Simulation summary

We ran r2SCAN+U on rhombohedral perovskite LaMnO3 and found that its volume is 12.1 Å³ per atom. In the lab, it shows a volume of 11.60 Å³/atom (diffraction).